Computed values

* alpha-Si<sub>3</sub>N<sub>4</sub>: MACE-MPA-0 (machine-learned potential) cell volume per atom 10.6 Å3/atom; vs measured: volume = 10.49 Å³/atom (diffraction)
* ordered WS<sub>0.25</sub>Se<sub>1.75</sub> in Pm, biaxially strained by +1% in the (001) plane: GFN1-xTB (tight binding) cell volume per atom 18.9 Å3/atom
* Li<sub>4</sub>GeO<sub>4</sub> in P-1, biaxially strained by +1% in the (001) plane: DFT (PBEsol) calculated VBM–CBM gap 3.94 eV
* GeS in R3m: DFT (PBE) mass per unit volume 4.140 g/cm3, mean nearest-neighbor separation 2.554 Å, lattice parameter a 3.809 Å, mean S-site bond distance (CN = 3) 2.554 Å; vs measured: GeS (amorphous): density = 3.31 g/cm³
* B<sub>6</sub>N<sub>5</sub>As in Amm2: PBE+D3(BJ) mass per unit volume 2.891 g/cm3, mean nearest-neighbor separation 1.492 Å, lattice parameter a 6.554 Å, unit-cell parameter b 2.619 Å, lattice parameter c 14.04 Å, mean As-site bond distance (CN = 3) 1.801 Å
* Ga<sub>2</sub>S<sub>3</sub> in R-3c, biaxially strained by +2.4% in the (0001) plane: DFT (PBE) ΔE vs. the undeformed cell 11.18 meV atom⁻¹, average in-plane stress (tensile positive) 4.014 GPa
* RuNi<sub>3</sub>Si<sub>4</sub> in Pm: DFT (PBE) cell volume per atom 12.6 Å3/atom
* SnPb4SSe4 in I4mm, +1% uniaxial strain along [100]: rev-vdW-DF2 cell volume per atom 28.5 Å3/atom
* MnFeNi<sub>2</sub> in I-4m2, biaxially strained by +2.4% in the (001) plane: CHGNet 0.3.0 (machine-learned potential) (remark: not the ground state; doubtful: it relaxed to a cell whose proportions differ from the given one's by over 8%) cell volume per atom 11.4 Å3/atom
* TaVO<sub>5</sub> in I4mm, at 6 GPa: DFT (PBEsol) cell volume per atom 16.3 Å3/atom; vs measured: TaVO5 (Pnma) at ambient pressure: volume = 16.19 Å³/atom (diffraction)
* TlBr, isolated sheet: DFT (PBE) softest optical mode frequency at q = 0 (negative if unstable) 22.70 cm⁻¹
* C15 Laves phase BaPd<sub>2</sub>, biaxially strained by +1.6% in the (001) plane: RPBE ΔE vs. the undeformed cell 2.180 meV atom⁻¹, average in-plane stress (tensile positive) 0.951 GPa
* marcasite-type RuAs<sub>2</sub> in Pnnm, biaxially strained by +2% in the (001) plane: DFT (PBE) cell volume per atom 17.7 Å3/atom; vs measured: unstrained RuAs2 (Pnnm): volume = 16.61 Å³/atom (diffraction)
* Sn<sub>2</sub>Cd<sub>6</sub>Se<sub>5</sub>Te<sub>3</sub> in Pm: DFT (LDA) density of electronic states g(E) within roughly 0.4 eV on either side of the Fermi level 0.152 states/eV per atom
* HfRu<sub>2</sub>VO<sub>8</sub> in P-4m2: DFT (r2SCAN) formation energy per atom -2.04 eV/atom
* TaVSe<sub>5</sub> in I4mm, at 1 GPa: DFT (PBEsol) magnetic moment 0.00 Bohr magnetons per atom